| formula | symmetry | system | method | remark | result | measured |
|---|---|---|---|---|---|---|
| MgZnO2 | P4/mmm | +1.5% biaxial strain in the (001) plane | rigid-ion Morse (force field) | - | volume 9.5 Å³ per atom | - |
| Sn2Ge2P2IBr | - | two-dimensional crystal, biaxial strain ε∥ = +0.75% | PBEsol | doubtful: the k-points may have missed a band edge, or a crossing of bands | theoretical band gap 0.99 eV | - |
| SnCd3Se2Te2 | Pm | - | r²SCAN+rVV10 | without LO-TO splitting | highest zone-center phonon frequency 152 cm⁻¹ | - |
| Na2SeO | P-6m2 | - | SevenNet-0 (machine-learned potential) | - | lowest optical phonon at the zone centre (negative if imaginary) 42.92 cm⁻¹ | - |
| Rh3Si2 (rhodium silicide) | P-3m1 | -1% (0001) biaxial strain | r²SCAN | - | volume 13.7 Å³ per atom | - |
| GeSi2O6 | C222 | - | PBE | doubtful: it includes the strain energy of another functional's geometry | formation energy -2.35 eV per atom | - |
| LiO | P-62m | - | WC | - | theoretical smallest direct gap 2.888 eV | LiO (P63/mmc): optical gap = 3.0 eV (powder, 295 K, UV/Vis diffuse reflectance) |
| Sr2VNbO6 (strontium vanadium niobium oxide) | P4/mmm | - | PBE | - | volume 12.6 Å³ per atom | - |
| CdPb3Te4 | Pm-3m | +0.8% biaxial strain in the (001) plane | GFN1-xTB (tight binding) | - | energy relative to the unstrained cell 3.014 meV/atom; mean in-plane stress, positive in tension 1.914 GPa | - |
| Al4P3As | P-4m2 | +1.5% biaxial strain in the (001) plane | PBE | - | lowest optical phonon at the zone centre (negative if imaginary) 98.23 cm⁻¹; mean electronic relative permittivity 8.545; long-wavelength refractive index (mean over directions) 2.923 | - |
| Mo3Sb7 | Im-3m | - | WC | doubtful | density of states within about 0.4 eV of the Fermi level 0.717 states/eV per atom | - |
| MnPt | P4/mmm | - | PBEsol | not the ground state | net magnetic moment 2.14 μB per atom | - |